Simulation summary

According to PET-OMat-S (machine-learned potential), Al₃SbSe₂ in Immm, No. 71 (at 0.5 gigapascals) (remark: without LO-TO splitting) has a highest-frequency Γ mode without LO–TO splitting of 278 1/cm.
According to PBEsol+SOC, Zn2GeSiSb2As2 in C2 (remark: doubtful: it includes the strain energy of another functional's geometry) has an E_mix (ref. Zn₂GeSiAs₄ and Zn₂GeSiSb₄, both I4̄) of 28.89 meV atom⁻¹.
In experiments on CsYCdSe3 (Cmcm), the volume is 30.91 Å³/atom (153 K, diffraction). At the PBEsol level, CsYCdSe3 in Cmcm shows an atomic volume of 30.6 Å3/atom.
According to SevenNet-l3i5+D3(BJ) (machine-learned potential), ordered Mg₀.₂₅Cd₀.₅Zn₀.₂₅Te in R3m, No. 160 (remark: without LO-TO splitting) has a highest-frequency Γ mode without LO–TO splitting of 260 1/cm.
According to PBEsol, Sr₄MgSe₅ in R3̄m, No. 166 has a n∞ (orientational average) of 2.395 and a refractive index difference ne − no of 0.001.
When unstrained WO3 (P21/c) is measured, the volume is 13.24 Å³/atom (diffraction). According to r2SCAN, monoclinic WO3 in P21/c (+3% uniaxial strain along [010]) has an atomic volume of 13.5 Å3/atom.
According to HISS, Sr₂N₂H in C2/c, No. 15 (remark: doubtful: the k-mesh, or the interpolation on it, may be too coarse) has a mean density of states in a window of roughly ±0.2 eV centred on EF of 0.161 states/eV per atom.
According to r²SCAN+D3(BJ)+SOC, CsKAgSb in P2₁/m, No. 11 ((001) biaxial strain, ε = -1.2%) has an atomic volume of 36.5 Å3/atom.
At the r2SCAN level, ordered In₀.₂Ga₀.₈P₀.₈Sb₀.₂ in R3m, No. 160 shows a crystal density of 4.647 g cm⁻³, a mean nearest-neighbor separation of 2.420 angstrom, a unit-cell edge length a of 3.987 angstrom, a c of 49.77 angstrom and a mean P-site bond distance (CN = 4) of 2.413 angstrom.
At the MACE-MPA-0 (machine-learned potential) level, V₅Ni in P2/m, No. 10 shows a highest phonon frequency at q = 0 for the cell used in the calculation of 239.8 1/cm.
At the PBEsol level, CaScLiS₃ in C2/m, No. 12 shows a bulk modulus B of 67 GPa.
According to SevenNet-0+D3(BJ) (machine-learned potential), Sr₄SbAs₃H₄ in Cm, No. 8 (remark: doubtful: it relaxed to a cell whose proportions differ from the given one's by over 8%) has an isotropic shear modulus μ (Hill approximation) of 14.00 GPa, a VRH Young's modulus of 36.57 GPa, a highest phonon frequency at q = 0 for the cell used in the calculation of 2348 1/cm, a Poisson's ratio νH in the Hill approximation of 0.306, a longitudinal sound velocity vl (polycrystalline) of 3.426 km s⁻¹ and a shear sound speed (polycrystalline) of 1.812 km s⁻¹.